## B-substituted wurtzite AlN (16.7% cation-site substitution), (0001) film at +2% biaxial strain, one quasi-random Al40B8N48 cell
r2SCAN+rVV10 results
remark: not checked against measurements
unit-cell parameter a: 3.079 Å
c-axis length: 4.784 Å

## polar orthorhombic (Pca21) HfO2 with Gd on 3.12% of the cation sites and F on 1.56% of the anion sites, stress-free, one quasi-random Hf31GdO63F cell
r2SCAN results
remark: not checked against measurements
unit-cell parameter a: 5.258 Å
cell parameter b: 5.044 Å
c-axis length: 5.075 Å

## Gd-doped layered hexagonal AlN (8.33% of cation sites, layers held flat), clamped to the wurtzite phase's (0001) plane at +3% biaxial strain, one quasi-random Al44Gd4N48 cell
PBEsol results
remark: not checked against measurements
unit-cell parameter a: 3.271 Å
c-axis length: 4.382 Å

## Sc-substituted polar orthorhombic HfO2 with Sc on 6.25% of cation sites and 1.56% of the O sites vacant to compensate it, (111) film at +1% biaxial strain, one quasi-random Hf30Sc2O63 cell
r2SCAN+rVV10 results
remark: not checked against measurements
unit-cell parameter a: 5.244 Å
cell parameter b: 5.035 Å
c-axis length: 5.079 Å

## polar Pca2₁ orthorhombic Hf0.5Zr0.5O2, (101) film at -1% biaxial strain, one quasi-random Hf16Zr16O64 cell
PBEsol results
remark: not checked against measurements
unit-cell parameter a: 5.241 Å
cell parameter b: 4.984 Å
c-axis length: 5.052 Å

## anatase TiO2 with 4 Al for Ti and 2 O vacancies in 12 formula units, lowest arrangement found, stress-free, space group C2/c, the ideal anatase cell's axes a ≤ b
LDA results
remark: not checked against measurements
cell parameter a: 3.471 Å
unit-cell edge length b: 3.804 Å
cell length c: 9.846 Å
V_cell/Z: 32.28 Å³
maximum angular distortion of the unit cell from 90°: 6.7 deg

## Nd-substituted polar orthorhombic ZrO2 with Nd on 12.5% of cation sites and 3.12% of the O sites vacant to compensate it, stress-free, one quasi-random Zr28Nd4O62 cell
HSE06 results
remark: not checked against measurements; the polar phase is strongly distorted
unit-cell parameter a: 5.262 Å
cell parameter b: 5.126 Å
c-axis length: 5.173 Å

## NaCl-type Ga0.75Sc0.25N with La substituting 4.17% of the cations, stress-free, one quasi-random Ga34Sc12La2N48 cell
r2SCAN+rVV10 results
remark: not checked against measurements
unit-cell parameter a: 4.425 Å

## polar orthorhombic Hf0.5Zr0.5O2 (space group 29) with a cation-site Ti fraction of 9.38%, stress-free, one quasi-random Zr15Hf14Ti3O64 cell
r2SCAN results
remark: not checked against measurements
unit-cell parameter a: 5.279 Å
cell parameter b: 5.022 Å
c-axis length: 5.063 Å

## LuNi2Ge2 [I4/mmm]
r2SCAN results
a-axis lattice constant: 3.9826 Å
unit cell dimension c: 9.7161 Å

## GaNi2 [P6_3/mmc]
r2SCAN results
remark: the lattice has imaginary phonons at 295 K in one or more functionals
a-axis lattice constant: 3.998 Å
unit cell dimension c: 4.961 Å
lab value: a = 3.99, c = 4.97 Å (B8)

## rutile TiO2 codoped with 1 Y_Ti and 1 Ta_Ti per 8 f.u., lowest arrangement found, stress-free, space group Cm, the ideal rutile cell's axes a ≤ b
r2SCAN+rVV10 results
remark: not checked against measurements
cell parameter a: 4.690 Å
unit-cell edge length b: 4.690 Å
cell length c: 3.037 Å
V_cell/Z: 33.38 Å³
maximum angular distortion of the unit cell from 90°: 1.8 deg

## Zn,O-codoped wurtzite GaN with 8.33% of the cation sites occupied by Zn and 8.33% of the anion sites by O, stress-free, one quasi-random Ga44Zn4N44O4 cell
r2SCAN+rVV10 results
remark: not checked against measurements
unit-cell parameter a: 3.182 Å
c-axis length: 5.180 Å

## Y-substituted wurtzite Al0.75Sc0.25N (8.33% cation-site substitution), (0001) film at -3% biaxial strain, one quasi-random Al32Sc12Y4N48 cell
r2SCAN results
remark: not checked against measurements
unit-cell parameter a: 3.188 Å
c-axis length: 5.206 Å

## Sb-substituted polar orthorhombic ZrO2 with Sb on 6.25% of cation sites and 1.56% of the O sites vacant to compensate it, stress-free, one quasi-random Zr30Sb2O63 cell
LDA results
remark: not checked against measurements
unit-cell parameter a: 5.236 Å
cell parameter b: 5.025 Å
c-axis length: 5.049 Å

## Mg-doped layered hexagonal ZnO (16.7% of cation sites, layers held flat), clamped to the wurtzite phase's (0001) plane at 0% biaxial strain, one quasi-random Zn40Mg8O48 cell
PBEsol results
remark: not checked against measurements
unit-cell parameter a: 3.236 Å
c-axis length: 4.836 Å

## zinc-blende-type AlN alloyed with Lu at a cation fraction of 16.7%, stress-free, one quasi-random Al40Lu8N48 cell
LDA results
remark: not checked against measurements
unit-cell parameter a: 4.456 Å

## wurtzite AlN co-doped with Zn (16.7% of cation sites) and V (8.33% of cation sites), stress-free, one quasi-random Al36Zn8V4N48 cell
r2SCAN+rVV10 results
remark: not checked against measurements
unit-cell parameter a: 3.134 Å
c-axis length: 5.023 Å

## wurtzite AlN with Zn on 4.17% of the cation sites and Ti on 4.17% of the cation sites, stress-free, one quasi-random Al44Zn2Ti2N48 cell
PBEsol results
remark: not checked against measurements
unit-cell parameter a: 3.127 Å
c-axis length: 4.993 Å

## HfO2 (polar orthorhombic, Pca2_1) co-doped with Al on 6.25% and Sc on 6.25% of cation sites, with charge-compensating vacancies on 3.12% of the O sublattice, stress-free, one quasi-random Hf28Al2Sc2O62 cell
HSE06 results
remark: not checked against measurements; the polar phase is strongly distorted
unit-cell parameter a: 5.208 Å
cell parameter b: 5.036 Å
c-axis length: 5.055 Å

## Ti-site-substituted SrTiO3 in the perovskite structure (1 Hf per 4 f.u.), (111) film at -2% biaxial strain, space group P1, pseudocubic axes a ≤ b ≤ c
LDA results
remark: not checked against measurements; for one orientation of the dopants
cell parameter a: 3.853 Å
unit-cell edge length b: 3.869 Å
cell length c: 3.895 Å
V_cell/Z: 57.99 Å³
avg. ∠M–X–M (X = anion linking MX₆ octahedra): 165.0 deg
maximum angular distortion of the unit cell from 90°: 1.7 deg

## TiO2 (rutile phase, 8-f.u. supercell, 1 O replaced with S), stress-free, space group Cm, the ideal rutile cell's axes a ≤ b
PBEsol results
remark: not checked against measurements
cell parameter a: 4.731 Å
unit-cell edge length b: 4.752 Å
cell length c: 2.964 Å
V_cell/Z: 33.23 Å³
maximum angular distortion of the unit cell from 90°: 4.2 deg

## Pca2₁ ZrO2 with La on 12.5% and Ta on 12.5% of the cation sites, stress-free, one quasi-random Zr24La4Ta4O64 cell
r2SCAN results
remark: not checked against measurements; the polar phase is strongly distorted
unit-cell parameter a: 5.420 Å
cell parameter b: 5.134 Å
c-axis length: 5.193 Å

## ScNi4Sn [F-43m]
r2SCAN results
a-axis lattice constant: 6.838 Å
lab value: a = 6.897 Å (diffraction)